First-principles data

formula  symmetry  system  theory  remark  result  observed
ZnRhCuTa  I-4m2, #119  -  PBEsol+DMFT  -  maximum PM-phase persistent d-shell moment 0.091 Bohr magnetons; maximum short-time (τ = 0) d-shell moment 1.193 Bohr magnetons; quasiparticle mass renormalization 1.034  -
SnPb2MgSe4  C2/m, #12  -  AM05  doubtful: it includes the strain energy of another functional's geometry  ΔEf -0.65 eV/atom  -
Cu2NiSi  I4/mmm, #139  -  PBEsol  -  atomic volume 11.1 Å³ per atom  -
C40 chromium disilicide  -  -3% isotropic strain within the (0001) plane  HSE06  -  ε⊥ (normal to the (0001) plane) 1.648 %  -
HZnOF  Pnma, #62  -  HSE06+BSE  -  Eb (lowest direct exciton) 0.761 eV; EX (lowest bright state) 4.065 eV; RI at 589 nm (incl. excitons) 1.646  -
LaY4LiS8  I-4  -  PBEsol  -  orientationally averaged electronic relative permittivity εr,∞ 8.473; long-wavelength index of refraction (isotropic average) 2.911; optical birefringence (extraordinary minus ordinary) -0.003  -
CuAgSr2O4  C2/m, #12  -  PBEsol  doubtful  orientationally averaged electronic relative permittivity εr,∞ 13.21; long-wavelength index of refraction (isotropic average) 3.635  -
ZnIn2Cl4  C2/m  -  rVV10  -  calculated Eg^dir 2.752 eV  -
hafnium diphosphide  P4/nmm, #129  -  HSE06  -  incompressibility 142 GPa  -
PtAu  R-3m  -  r2SCAN  -  lowest zone-center optical phonon frequency (negative if imaginary) 64.62 cm-1  -
Rb2PbCl6  P-3m1  -  mBEEF  -  atomic volume 31.2 Å³ per atom  Rb2PbCl6 (Fm-3m): volume = 29.43 Å³/atom (diffraction)
NiLaSi2  R-3m, #166  cell parameters taken from SrNiSi2  MACE-MPA-0 (machine-learned potential)  without LO-TO splitting  highest optical phonon frequency at Γ 306 cm-1  -
PdSrSb  P-6m2, #187  +3% uniaxial deformation along [1-100]  PBEsol  -  near-Fermi-level density of states (DOS, window half-width ≈ 0.2 eV) 0.519 states/eV per atom; mean magnitude of the group velocity on the Fermi surface 5.725 10⁵ m/s; E_strain 6.548 meV per atom; uniaxial normal stress (compression negative) 2.530 GPa  -
Zn2Si  Fm-3m  -  PBEsol  -  lowest zone-center optical phonon frequency (negative if imaginary) 136.3 cm-1  -
Mo3TiN4  P-6m2, #187  -  HSE06  -  calculated band-gap energy 0.00 eV  -
NiRu3Hf2  R-3m, #166  -  r2SCAN  -  near-Fermi-level density of states (DOS, window half-width ≈ 0.2 eV) 1.083 states/eV per atom; orientationally averaged unscreened plasma frequency 3.482 eV; ab-plane unscreened plasma frequency 3.605 eV; bare c-axis plasma frequency ωp,c 3.221 eV; direction-averaged ρλ 10.52 10⁻¹⁶ Ω m²; basal-plane ρλ 9.798 10⁻¹⁶ Ω m²  -
GaPd5Y  P4/mmm, #123  -  PBEsol  -  atomic volume 16.5 Å³ per atom  -
Ra2NaO6Br  Fm-3m, #225  -  PET-MAD-S 1.6+D3(BJ) (machine-learned potential)  -  atomic volume 14.0 Å³ per atom  -
half-Heusler MgNaP  -  -  r2SCAN  -  ΔEf -0.68 eV/atom  -
BaPbI  R-3m  -  r2SCAN+D3(BJ)  without LO-TO splitting  highest optical phonon frequency at Γ 119 cm-1  -
Zn2LiNaK2Te4  C222, #21  -  PBEsol+D3  -  ΔEf -0.77 eV/atom  -
LaTiCu2Ga  I-4m2  -  r2SCAN  -  ρab (phonon-limited, 300 K) 98.79 uOhm cm; 300 K lattice-scattering resistivity along c 102.4 uOhm cm; λ 0.446; mean free path of electrons at 300 K 2.554 nm  -
AuAg  R-3m  -  r2SCAN+D3(BJ)-ATM+SOC  -  ΔEf -0.06 eV/atom  Ag0.5Au0.5 (alloy, Fm-3m): formation enthalpy = -0.95 kcal/mol (solid solution)
Ti2Zr2Se3S5  Cm, #8  -  r2SCAN+D3(BJ)  -  ΔEf -1.59 eV/atom  -
Bi2Ge2O7  C2/m, #12  at 12 gigapascals  MACE-MPA-0 (machine-learned potential)  -  atomic volume 12.7 Å³ per atom  -
tantalum arsenide  I41md, #109  +1.5% [001] uniaxial strain, lateral dimensions fixed  AM05  -  lowest zone-center optical phonon frequency (negative if imaginary) 123.6 cm-1  -
RhMnTiHf  P4mm, #99  -  MACE-MPA-0 (machine-learned potential)  -  incompressibility 169 GPa  -
In3NAs2  P3m1  +2% biaxial strain in the (10-10) plane, other dimensions held  r2SCAN  -  lowest zone-center optical phonon frequency (negative if imaginary) 40.44 cm-1  -
VPd3  Pm-3m  -  r2SCAN  doubtful  near-Fermi-level density of states (DOS, window half-width ≈ 0.4 eV) 0.959 states/eV per atom  -
AlAsO4  P2/c  -  LDA  -  electron effective mass 0.37 m₀  -
GaIr3V2  P4/mmm, #123  -  SevenNet-l3i5 (machine-learned potential)  without LO-TO splitting  highest optical phonon frequency at Γ 272 cm-1  -
GaIr3La2  R-3m, #166  -  HSE06  -  near-Fermi-level density of states (DOS, window half-width ≈ 0.2 eV) 0.311 states/eV per atom  -